DFT results

crystal	space group	system	method	calculated band gap [eV]	experiment
zinc-blende InP	-	+1.2% (110) biaxial strain	hybrid DFT (HSE06)	0.90	unstrained InP (zincblende, F-43m): band gap = 1.42 eV
AgCuZrS3	Cmcm	-	HSEsol	1.38	-
Ge5Si	No. 119	pressure: 3 GPa	GW (G0W0 from PBE)	0.82	-
PbHgBr4	-	sheet	HSE06@PBE	2.90	-
Hf2KLaSe6	No. 123	cell parameters taken from KLaRu2Se6	DFT-PBE	0.00	-
Cs2MnTe2	No. 72	uniaxial [010] strain of -1.5%	DFT (r2SCAN)	1.93	-
CsPbBr2I	Pmmm	-	HSE06@PBE	3.13	-
F3I	No. 36	[001], [010] shear strain component = +4.5%	HSE06@PBE	3.20	-
alpha-GeSe	No. 62	-	HSEsol	1.17	band gap = 1.2 eV (optical)
AlO3Y	No. 140	-	HSE06@PBE	5.50	-
Ga5PtW2	No. 123	-	PW91	0.00	-
As2BrIO2	No. 99	-	B3LYP	1.42	-